Calculated properties

Task: estimate the the try's gap plus its shift to 300 K, by PBEsol's harmonic phonons, and in part a learned potential's expansion of a structure that it relaxed and DFT didn't result for cubic ordered In₀.₇₅Ga₀.₂₅P (space group P4̄3m).
Answer: calculated band gap at room temperature 1.10 eV
As measured, In0.75Ga0.25P (P63mc) has a band gap of 1.6 eV (nanostructure, 10 K, photoluminescence assigned to band-to-band emission).